Calculated properties

Cu3Au-type Ag₃Au
functional: AM05
remark: doubtful
electronic density of states near the Fermi level (within about 0.2 eV): 0.261 states/eV per atom

tetragonal AgCl₆Cs₂Sc [P4/mmm], +0.75% (001) biaxial strain
functional: DFT (LDA)
mean atomic volume: 27 Å³ per atom

tetragonal As₂BaHg₂ [I4/mmm]
functional: WC
mean atomic volume: 25 Å³ per atom

rocksalt AgBr, pressure: 1.5 GPa
functional: GW (G0W0@PBE)
calculated energy gap: 1.8 eV
observed: AgBr (Fm-3m) at ambient pressure: band gap = 2.7 eV (indirect)

orthorhombic ordered Hf₀.₂₅Zr₀.₅Ti₀.₂₅Se₂ [Amm2]
functional: DFT-PBE
mean atomic volume: 30 Å³ per atom

GaAlP2 [P-4m2]
functional: DFT-PBEsol
incompressibility: 86 GPa

orthorhombic O₈Ti₃V [C222], uniaxial [100] strain of -3%
functional: DFT-PBE
remark: doubtful
electronic density of states near the Fermi level (within about 0.4 eV): 0.273 states/eV per atom
electron spin polarization in an energy window around EF: 91.23 %

ordered WS₁.₅Se₀.₅, two-dimensional structure
functional: DFT-PBEsol
remark: doubtful
average electron effective mass: 0.39 m₀

trigonal MoN₂Zr [P3̄m1], uniaxial [0001] strain of -2%
functional: PET-OMat-S (machine-learned potential)
mean atomic volume: 11 Å³ per atom

monoclinic ordered Hf₀.₂₅Ti₀.₇₅O₂ [C2/m], +3% (100) biaxial strain
functional: DFT-PBEsol
E_strain: 19.31 meV atom⁻¹
half-trace of the in-plane stress tensor (compression negative): 9.774 GPa

orthorhombic B₂CrIr₂Mn [Amm2]
functional: DFT-PBE
enthalpy of formation: -0.3 eV per atom

SeTeW, two-dimensional structure, ε_biax = -1.2% in plane
functional: DFT-PBE
ionisation energy: 4.7 eV

monoclinic AlAs₇In₆ [Cm], uniaxial [100] strain of +1.6%
functional: MACE-MPA-0 (machine-learned potential)
mean atomic volume: 29 Å³ per atom

orthorhombic Si₄Ti₃V [Pmmm], +1% biaxial strain in (001), no Poisson relaxation
functional: MACE-MPA-0 (machine-learned potential)
E_strain: 2.598 meV atom⁻¹
half-trace of the in-plane stress tensor (compression negative): 2.881 GPa

tetragonal GeHf₃O₈ [P4̄m2], pressure: 12 GPa
functional: DFT-PBE
average electron effective mass: 0.36 m₀

hexagonal ordered CuSe₀.₅Te₀.₅ [P6̄m2]
functional: DFT-PBE
remark: without LO-TO splitting
highest Γ-point phonon frequency: 170 cm⁻¹

Mg2MnFeO6 [P4/mmm]
functional: DFT-PBEsol
magnetization M: 0.6 μ_B/atom

orthorhombic CdGeLa₂ [Amm2]
functional: DFT-PBE
electronic density of states near the Fermi level (within about 0.2 eV): 1.142 states/eV per atom
Fermi velocity averaged over the Fermi surface: 1.939 10⁵ m/s

rhombohedral ordered Sn₀.₅Ge₀.₅Se₀.₅Te₀.₅ [R3m], -1.5% (0001) biaxial strain
functional: DFT-PBEsol
mean atomic volume: 26 Å³ per atom

S₂W, two-dimensional structure, ε_biax = +0.5% in plane
functional: HSE06@PBE
ionisation energy: 5.9 eV

hexagonal Ga₂InN₃ [P6₃mc]
functional: DFT-r2SCAN
mean atomic volume: 13 Å³ per atom

tetragonal MoOS [P4/nmm]
functional: WC
min. optical phonon freq. at Γ (imag. as negative): 104.8 cm⁻¹

rhombohedral ClCuLaN [R3m], pressure: 1.5 GPa
functional: DFT-PBE
length of lattice vector a: 3.974 Å
lattice parameter c: 20.09 Å
density ρ: 4.567 g/cm³
mean nearest-neighbor separation: 2.042 Å
shortest center-to-vertex distance in the La coordination polyhedron: 2.386 Å
d_max from La to its first coordination shell: 2.386 Å

monoclinic NiPdPt₂Si₄ [Pm], +1.5% biaxial strain in (001), no Poisson relaxation
functional: DFT-r2SCAN
electronic density of states near the Fermi level (within about 0.2 eV): 0.244 states/eV per atom

CrO2 [Pnma], no spin
functional: DFT-PBEsol
electronic density of states near the Fermi level (within about 0.4 eV): 0.832 states/eV per atom
ΔE vs. ferromagnetic start: 401.5 meV per Cr atom

monoclinic AlGaO₃ [Cm]
functional: vdW-DF-cx
calculated energy gap: 3.0 eV
observed: AlGaO3 (alloy, R-3c): band gap = 6.45 eV (film, XPS energy-loss onset)

rhombohedral AlCdInO₄ [R3m]
functional: DFT-PBE
remark: doubtful
harmonic average of the effective mass of holes over crystal directions: 2.888 m₀

CoPd [P4/mmm], +2% biaxial strain in the (001) plane
functional: DFT-PBEsol
strain along the (001) plane normal: -2.253 %

hexagonal NbTi₉ [P6̄m2], uniaxial [0001] strain of -1.5%
functional: DFT-r2SCAN
mean atomic volume: 17 Å³ per atom

monoclinic CrF₂ [P2₁/c]
functional: CHGNet 0.3.0+D3(BJ) (machine-learned potential)
remark: without LO-TO splitting
highest Γ-point phonon frequency: 376 cm⁻¹

InGaPSb [Pmm2], -1% biaxial strain in the (001) plane
functional: DFT-PBEsol
d_max from P to its first coordination shell: 2.561 Å
strain along the (001) plane normal: 0.975 %

rhombohedral SeTeZr [R3m]
functional: PBE+D3(BJ)
remark: doubtful
electronic density of states near the Fermi level (within about 0.2 eV): 0.284 states/eV per atom